Simulation summary

Experimentally, MgFe2O4 (magnesioferrite, Fd-3m) has a formation enthalpy of -1440 kJ/mol, or -2.1323 eV/atom (298 K). When MgFe2O4 (space group Imma) is calculated with DFT (LDA), the heat of formation is -1.9 eV/atom.
In the lab, GdRu2 (P63/mmc) shows a = 5.271, c = 8.904 Å (MgZn2 type). We ran r2SCANh on hexagonal GdRu2 (space group P6_3/mmc, hexagonal) and found that its lattice parameter along the a axis is 5.272 Å and its c lattice constant is 8.926 Å.
We ran rVV10 on orthorhombic Ba2InSbSe5 (space group Cmc2_1, orthorhombic) and found that its computed direct gap Eg^dir is 0.96 eV.
When Nd10OSe14 (space group I41/acd) is calculated with vdW-DF-cx (remark: 4f levels left out), the computed direct gap Eg^dir is 1.38 eV.
Measurements on TiNi (Pm-3m) find a C44 of 40 GPa (B2). When B2 TiNi (space group Pm-3m) is calculated with r2SCAN+D4, the C33 is 205 GPa, the C44 is 48.0 GPa and the C66 is 48.0 GPa.
In the lab, AlI3 (P21/c) shows a volume of 41.17 Å³/atom (diffraction). We ran DFT-r2SCAN on monoclinic AlI3 (space group P2_1/c, monoclinic) and found that its average volume per atom is 45 A^3/atom.
As measured, ZnGa2O4 (Fd-3m) has a refractive index of 2.074 (spinel, single crystal, at 300 nm, ellipsometry). When spinel ZnGa2O4 (space group Fd-3m, cubic) is calculated with r2SCANh (remark: of the electrons alone, at long wavelengths), the optical refractive index is 1.91 and the refractive index anisotropy (Δn) is 0.000.
Measurements on Fe3O4 (Fd-3m) find a highest zone-centre phonon of 670 cm⁻¹ (cubic spinel (above Verwey transition), single crystal, 150 K, polarized Raman scattering). We ran rev-vdW-DF2 on magnetite (Fe3O4) (space group Fd-3m, cubic) (remark: without LO-TO splitting) and found that its ω_max(Γ) is 613 cm^-1.
When tetragonal RbSn2Br5 (space group I4/mcm, tetragonal) is calculated with DFT-HSE06, the average volume per atom is 35 A^3/atom.
Measurements on AgBr (Fm-3m) find a shear modulus of 9 GPa (rocksalt), a Young's modulus of 25.3 GPa, a Poisson's ratio of 0.398 (rock salt, 298 K, Hill average of single-crystal constants, ultrasonic pulse), a C11 of 56.3 GPa (rock-salt, single crystal, 300 K) and a C12 of 33 GPa (rock-salt, single crystal, 300 K). When rock salt AgBr is calculated with vdW-DF3-opt2, the G_iso is 10.3 GPa, the orientation-averaged Young's modulus is 28.9 GPa, the isotropic transverse contraction ratio is 0.399, the C11 is 73.7 GPa, the C12 is 35.0 GPa and the C13 is 35.0 GPa.
We ran rVV10 on euclase (BeAlSiO4(OH)) and found that its computed direct gap Eg^dir is 5.32 eV.
When Sr3Ga3TaSi2O14 (space group P321) is calculated with HSEsol (remark: of the electrons alone, at long wavelengths), the optical refractive index is 1.77 and the refractive index anisotropy (Δn) is 0.0506.
In the lab, ZrS3 (P21/m) shows a formation enthalpy of -619.8 kJ/mol (powder, assessed value from Chemical Thermodynamics of Zirconium). When monoclinic ZrS3 (space group P2_1/m, monoclinic) is calculated with BEEF-vdW, the heat of formation is -1.2 eV/atom.
We ran B3LYP on monoclinic CeMoO4Cl (space group Pc, monoclinic) and found that its Ce spin moment is 0.95 μ_B and its Mo spin moment is 0.00 μ_B.
In the lab, TiS2 (P-3m1) shows a volume of 18.96 Å³/atom (diffraction). When 1T-TiS2 is calculated with rVV10, the average volume per atom is 20 A^3/atom.
When orthorhombic Ba2HgS5 (space group Pnma, orthorhombic) is calculated with DFT-PBEsol, the heat of formation is -1.2 eV/atom.